Compound & Symmetry & Functional & Formation enthalpy [eV per atom] & lab value \\
\hline
MgSnSe₂ & P4mm & LDA & -0.60 & - \\
lead hafnate & I4/m & SevenNet-l3i5 (machine-learned potential) & -2.52 & - \\
LiTaO3 & R-3c & PBE & -2.70 & LiTaO3 (rhombohedral, R3c): formation enthalpy = -1416 kJ/mol (powder, 298 K, oxide melt solution calorimetry with thermochemical cycle) \\
PbSnGe₂ & R3m & SevenNet-l3i5 (machine-learned potential) & 0.11 & - \\